DFT results

DFT (r2SCAN) gives Fe3Ni4Al [I4/mmm] a magnetic moment per atom of 1.38 μ_B/atom. DFT (r2SCAN) predicts that La3As2S [Immm] has a magnetic moment per atom of 0.00 μ_B/atom. DFT (r2SCAN) gives Ba2Ru3O10 [C2/m] a magnetic moment per atom of 0.00 μ_B/atom. r2SCAN+rVV10 gives Sb3O4F [P2/c] a magnetic moment per atom of 0.00 μ_B/atom. DFT (r2SCAN) gives PaMnSi [Pnma] a magnetic moment per atom of 0.00 μ_B/atom. r2SCAN+rVV10 gives LiHg2GaS4 [I-42m] a magnetic moment per atom of 0.00 μ_B/atom. r2SCAN+rVV10 predicts that Li3TbTe3 [R-3] (remark: 4f moments left out) has a magnetic moment per atom of 0.00 μ_B/atom. DFT (PBEsol) predicts that Sr6Ni [Pnma] has a magnetic moment per atom of 0.00 μ_B/atom. r2SCAN+rVV10 gives C6H3O4N2Cl [C2/c] a magnetic moment per atom of 0.00 μ_B/atom. DFT (r2SCAN) gives EuGa4 [I4/mmm] (remark: the magnetic order is undecided) a magnetic moment per atom of 1.39 μ_B/atom. In the lab, EuGa4 (I4/mmm) shows a saturation moment per atom of 1.38 μB (single crystal, in a saturating field, saturation magnetization). DFT (r2SCAN) gives YScSi2O7 [C2] a magnetic moment per atom of 0.00 μ_B/atom. DFT (r2SCAN) predicts that In2AlP3 [I-4m2] has a magnetic moment per atom of 0.00 μ_B/atom. DFT (r2SCAN) gives Zr2Ni7 [C2/m] a magnetic moment per atom of 0.00 μ_B/atom. DFT (r2SCAN) gives Sr2AuPb2 [C2/m] a magnetic moment per atom of 0.00 μ_B/atom. DFT (r2SCAN) predicts that Zr5CuSb3 [P6_3/mcm] has a magnetic moment per atom of 0.00 μ_B/atom. hybrid DFT (HSE06) predicts that BiMn2O5 [Pbam] has a magnetic moment per atom of 0.00 μ_B/atom. DFT (r2SCAN) gives PuGa4 [Imma] a magnetic moment per atom of 0.00 μ_B/atom. r2SCAN+rVV10 gives silicon(IV) selenide [P2_1/c] a magnetic moment per atom of 0.00 μ_B/atom. DFT (r2SCAN) predicts that Cu2ZnSiSe3S [Cm] has a magnetic moment per atom of 0.00 μ_B/atom. DFT (r2SCAN) gives LaCoGeN [P4/nmm] a magnetic moment per atom of 0.00 μ_B/atom. DFT (r2SCAN) predicts that Ti4TaB6 [Cmmm] has a magnetic moment per atom of 0.00 μ_B/atom. DFT (PBEsol) gives WC-type VN [P-6m2] a magnetic moment per atom of 0.00 μ_B/atom. DFT (r2SCAN) predicts that V2NH [R-3m] has a magnetic moment per atom of 0.00 μ_B/atom. r2SCAN+U predicts that SrCu3Mn4O12 [Im-3] has a magnetic moment per atom of 0.45 μ_B/atom.